With DFT-r2SCAN, we obtain for HfMn3Rh4 (Cmmm) a theoretical band gap of 0.00 eV.
Calculations on TlAlF4 (P4/mmm) with DFT-HSE06 yield a theoretical band gap of 5.47 eV.
With DFT-HSE06, we obtain for Mo4As2Se11 (P3) a theoretical band gap of 1.74 eV.
Calculations on TlCoMn3O8 (R-3m) with DFT-HSE06 yield a theoretical band gap of 2.78 eV.
Calculations on CaMnN2 (Fdd2) with DFT-r2SCAN yield a theoretical band gap of 0.00 eV.
Calculations on Cs2HgZnF6 (P-6m2) with DFT-HSE06 yield a theoretical band gap of 4.44 eV.
With DFT-r2SCAN, we obtain for K2NiF4-type potassium tetrafluorocobaltate(II) a theoretical band gap of 1.80 eV.
With DFT-HSE06, we obtain for Na5InS4 (I222) a theoretical band gap of 3.15 eV.
With DFT-HSE06, we obtain for La2OSe2 (P21/c) a theoretical band gap of 2.97 eV.
Calculations on manganese monoxide (MnO) (Cmc21) with DFT-HSE06 yield a theoretical band gap of 1.80 eV. Experiment gives MnO (Fm-3m) a band gap of 3.9 eV.
Calculations on Li2PdI6 (P-31m) with DFT-HSE06 yield a theoretical band gap of 1.20 eV.
With r2SCAN+D4, we obtain for N3S4Br (Cmcm) a theoretical band gap of 1.48 eV.
Calculations on Cs4ICl3 (P4/mmm) with DD-RSH-CAM with spin-orbit coupling yield a theoretical band gap of 6.10 eV.
Calculations on A15 Nb3Au with DFT-r2SCAN yield a theoretical band gap of 0.00 eV. Experimentally, it has a band gap of 0 eV (a metal, no gap).
With DFT-HSE06, we obtain for sodium metaphosphate (NaPO3) (C2/c) a theoretical band gap of 7.23 eV.
With DFT-HSE06, we obtain for FeVO3(OH) (Cc) a theoretical band gap of 2.72 eV.
With DFT-HSE06, we obtain for K4CdBi2 (R-3m) a theoretical band gap of 0.90 eV.
With DFT-r2SCAN, we obtain for AlPO4 (Fddd) a theoretical band gap of 6.48 eV. Measurements on AlPO4 (phase not stated) find an optical gap of 8.1 eV.
Calculations on rubidium hydroxide (RbOH) (P4mm) with r2SCAN+rVV10 yield a theoretical band gap of 4.56 eV.
With DD-RSH-CAM, we obtain for Li3Al2H8(BH4) (C2) a theoretical band gap of 8.23 eV.
Calculations on Li2BaTe2 (P-3m1) with HSEsol yield a theoretical band gap of 2.76 eV.
With r2SCANh, we obtain for Lu3Ta2O9(OH) (Pc) a theoretical band gap of 4.87 eV.
Calculations on KNaCdTe2 (P-4m2) with HSEsol yield a theoretical band gap of 2.09 eV.
Calculations on Y2GaAl5 (Amm2) with DFT-r2SCAN yield a theoretical band gap of 0.00 eV.
Calculations on CeFe5Al4 (R-3m) with DFT-PBE yield a theoretical band gap of 0.00 eV.
With DD-r2SCANH with spin-orbit coupling, we obtain for RbLi2F3 (Cmc21) a theoretical band gap of 13.06 eV.
Calculations on NaBiO2 (C2/c) with an optimally tuned hybrid with spin-orbit coupling yield a theoretical band gap of 2.47 eV.
With DFT-r2SCAN, we obtain for KNaHfO3 (C2/c) a theoretical band gap of 4.32 eV.
Calculations on Cu2ZnB2S5 (C2) with DFT-HSE06 yield a theoretical band gap of 2.90 eV.
With DFT-HSE06, we obtain for alpha-molybdenum ditelluride a theoretical band gap of 1.22 eV. Experiment gives MoTe2 (P63/mmc) a band gap of 1.0 eV (single crystal, resistivity versus temperature).
With DFT-r2SCAN, we obtain for Li7NbO6 (P1) a theoretical band gap of 4.31 eV.
Calculations on SrZn2P2 (P-3m1) with DFT-PBE yield a theoretical band gap of 0.83 eV. In experiments on it, the band gap is 1.7 eV (powder, diffuse reflectance).